* InRuSn2 (Cmcm): DFT (r2SCAN) volume per atom 21.0 Å^3/atom
* C16H14CoN2O5 (P-1): r²SCAN+rVV10 volume per atom 9.3 Å^3/atom
* CuF6K2Pd (I4/mmm): DFT (r2SCAN) volume per atom 14.3 Å^3/atom
* CrMoZr (Imma): DFT (r2SCAN) volume per atom 17.2 Å^3/atom
* CsYCoCl6 (C2): r²SCAN+U+rVV10 volume per atom 32.4 Å^3/atom
* As4CaRu6 (P-6m2): DFT (r2SCAN) volume per atom 15.3 Å^3/atom
* Al2Ba3Ge3 (Cmcm): DFT (r2SCAN) volume per atom 29.0 Å^3/atom
* NbTe4Zr2 (C2/m): r²SCAN+rVV10 volume per atom 26.6 Å^3/atom
* Br6RbRuZn (P312): r²SCAN+rVV10 volume per atom 31.9 Å^3/atom
* ytterbium(II) hydride (YbH2) (P63/mmc): DFT (r2SCAN) volume per atom 10.4 Å^3/atom [measured: YbH2 (Fm-3m): volume 12.08 Å³/atom (diffraction)]
* H5La2Rh2 (Imma): DFT (r2SCAN) volume per atom 11.9 Å^3/atom
* KCoFe2Cl8 (P1): r²SCAN+U+rVV10 volume per atom 25.5 Å^3/atom